* AuCa$_{2}$ [Cmce], -1% uniaxial strain along [100]: DFT-PBEsol mean atomic volume 32.7 Å3/atom
* Al$_{2}$N$_{3}$Sc [P3m1], at 4 GPa: DFT-r2SCAN mean atomic volume 11.5 Å3/atom
* AsB$_{5}$N$_{2}$P$_{2}$ [I-4m2], -2% uniaxial strain along [001]: GFN1-xTB (tight binding) mean atomic volume 9.7 Å3/atom
* La2O3 [R-3c]: DFT-HSE06 mean atomic volume 17.5 Å3/atom; vs lab value: La2O3 (Ia-3): volume 18.62 Å³/atom (diffraction)
* LuO$_{2}$ [P-1]: DFT-HSE06 mean atomic volume 12.8 Å3/atom
* ZrAsP [P4/nmm]: DFT-r2SCAN mean atomic volume 17.9 Å3/atom
* WPtCu [P-6m2]: r2SCAN+SOC mean atomic volume 14.1 Å3/atom
* SeZr$_{2}$ [P6$_{3}$/mmc], +0.5% biaxial strain in the (11-20) plane: PET-MAD-S 1.6 (machine-learned potential) mean atomic volume 22.2 Å3/atom; vs lab value: unstrained SeZr2 (Pnnm): volume 19.91 Å³/atom (diffraction)
* Cd$_{2}$CuInSe$_{4}$ [Cm]: DFT-HSE06 mean atomic volume 26.9 Å3/atom
* CuIn$_{3}$Ni$_{2}$ [Cmmm]: r2SCAN+rVV10 mean atomic volume 17.2 Å3/atom
* Ag$_{2}$HgS$_{2}$Se$_{2}$Si [Fmm2]: DFT-HSE06 mean atomic volume 24.3 Å3/atom
* BeCd$_{3}$Se$_{2}$Te$_{2}$ [Cmm2]: PET-OMat-S (machine-learned potential) mean atomic volume 29.3 Å3/atom
* As$_{3}$Nb$_{3}$PSb$_{2}$Ta$_{3}$ [C2], at 4 GPa: DFT-HSE06 mean atomic volume 17.8 Å3/atom
* Al$_{2}$STe$_{2}$ [Imm2]: DFT-PBEsol mean atomic volume 28.4 Å3/atom
* HgSe$_{2}$Te$_{2}$Zn$_{3}$ [P3m1]: DFT-r2SCAN mean atomic volume 27.2 Å3/atom
* In$_{4}$SSe$_{5}$ [Cm], +2.4% uniaxial strain along [010]: DFT (LDA) mean atomic volume 24.0 Å3/atom
* BaAg2SiS3Se [P1]: HISS (remark: doubtful) mean atomic volume 23.9 Å3/atom
* dimolybdenum boride [P-31m]: HISS mean atomic volume 12.7 Å3/atom; vs lab value: Mo2B (I4/mcm): volume 12.15 Å³/atom (diffraction)
* LiO$_{6}$Sc$_{2}$Ta [R3], +1.5% biaxial strain in the (0001) plane: r2SCAN+D3(BJ) mean atomic volume 11.6 Å3/atom
* Mg3Pt2Au [P4/mmm]: DFT-PBEsol mean atomic volume 16.0 Å3/atom
* Rh3Ir [Pm-3m], +1.5% uniaxial strain along [001]: DFT-HSE06 mean atomic volume 13.7 Å3/atom
* Cd$_{3}$S$_{4}$Zn [P-43m]: r2SCAN+D4 mean atomic volume 23.5 Å3/atom
* GaInN$_{2}$ [P-4m2]: PET-MAD-S 1.6+D3(BJ) (machine-learned potential) mean atomic volume 13.2 Å3/atom
* CoNiRu4 [P4/mmm]: DFT-r2SCAN mean atomic volume 12.5 Å3/atom